DFT results

We ran PET-OMAD-S (machine-learned potential) on Ca3MoO6 (space group C2/m) and found that its isotropic shear modulus μ (Hill approximation) is 50.93 GPa, its Young's modulus (Voigt–Reuss–Hill average) is 134.1 GPa, its polycrystalline Poisson's ratio ν (Hill average) is 0.317, its speed of sound (longitudinal, polycrystalline) is 6.859 km/s, its vt (polycrystal) is 3.554 km/s and its Debye temperature from elastic wave velocities is 505.6 K.

We ran PET-OMAD-S (machine-learned potential) on MgCd2Hg2Se5 (space group I-4m2) (+1.6% biaxial strain in the (001) plane) and found that its atomic volume is 28.2 Å³/atom.

We ran MS-PBEl on hexagonal In3CuAl3Ge2 (space group #189) and found that its density of states N(E) averaged over approximately EF ± 0.2 eV is 0.425 states/eV per atom.

We ran r2SCAN on trigonal La2Y3LuO9 (space group #156) (-3.6% uniaxial deformation along [0001]) and found that its mean transverse normal strain is 0.980 %.

We ran r2SCAN on tetragonal Nb4N5 (space group #87) and found that its cell length a is 6.878 Å, its c is 4.281 Å, its density is 7.243 g cm⁻³ and its average nearest-neighbor distance is 2.111 Å. Experimentally, Nb4N5 (I4/m) has a = 6.873, c = 4.298 Å (diffraction).

When orthorhombic Cu4Ge2Se3S3 (space group #25) (Pmm2 chemical order, 56% hetero-pairs) is calculated with HSE06 (remark: doubtful), the calculated band gap is 0.26 eV.

When tetragonal Pb2ZnOsO6 (space group #87) is calculated with PBEsol, the total magnetic moment per atom is 0.15 μ_B/atom.

When V2WAl (space group P42/mmc) is calculated with r2SCAN, the density is 9.052 g cm⁻³, the average nearest-neighbor distance is 2.441 Å, the cell length a is 4.765 Å, the c is 5.054 Å and the ⟨d⟩ from the W site to its 14 NNs is 2.804 Å.

We ran PET-OMat-S (machine-learned potential) on tetragonal Ru4CuPt3Al8 (space group #139) and found that its lowest optical phonon frequency at Γ (imaginary shown as negative) is 86.49 cm-1.

We ran PBEsol on monoclinic ZnVPO6 (space group #8) and found that its lowest optical phonon frequency at Γ (imaginary shown as negative) is -236.8 cm-1, its ⟨ε∞⟩ is 3.993 and its orientationally averaged refractive index in the long-wavelength limit is 1.998.

When cubic strontium lithium hydride (LiSrH3) (space group #221) (at the lattice parameters of LiBaH3) is calculated with PBEsol, the lowest optical phonon frequency at Γ (imaginary shown as negative) is 194.1 cm-1, the ⟨ε∞⟩ is 4.777, the orientationally averaged refractive index in the long-wavelength limit is 2.186 and the birefringence n∥ − n⊥ relative to the optic axis is 0.000.

When monoclinic La3Pt3InGaSn (space group #6) ((100) plane strained biaxially by -4.5%, remaining dimensions unchanged) is calculated with r2SCAN+SOC, the density of states N(E) averaged over approximately EF ± 0.2 eV is 0.505 states/eV per atom.